α-sodium metaaluminate
functional: Slack's formula on r²SCAN's elastic constants
lattice thermal conductivity at 300 K by Slack's formula: 62.8 W/(m K)

SrZnOSe [P63mc, hexagonal]
functional: Slack's formula on r²SCAN+rVV10's elastic constants
lattice thermal conductivity at 300 K by Slack's formula: 4.2 W/(m K)

monoclinic yttria
functional: Slack's formula on r²SCAN's elastic constants
lattice thermal conductivity at 300 K by Slack's formula: 6.7 W/(m K)
measured: Y2O3 (Ia-3): thermal conductivity = 12.8 W/(m K) (295 K)

palladium(II) fluoride [P-31m, trigonal]
functional: Slack's formula on r²SCAN's elastic constants
lattice thermal conductivity at 300 K by Slack's formula: 1.0 W/(m K)

Cs2KZn3As3 [P-62m, hexagonal]
functional: Slack's formula on r²SCAN+rVV10's elastic constants
lattice thermal conductivity at 300 K by Slack's formula: 3.5 W/(m K)

CuZn2GaSe4 [P-42c, tetragonal]
functional: Slack's formula on r²SCAN+rVV10's elastic constants
lattice thermal conductivity at 300 K by Slack's formula: 2.1 W/(m K)

cubic BZO [Pm-3m, cubic]
functional: Slack's formula on r²SCAN's elastic constants
lattice thermal conductivity at 300 K by Slack's formula: 36.3 W/(m K)
measured: thermal conductivity = 7.5 W/(m K) (300 K)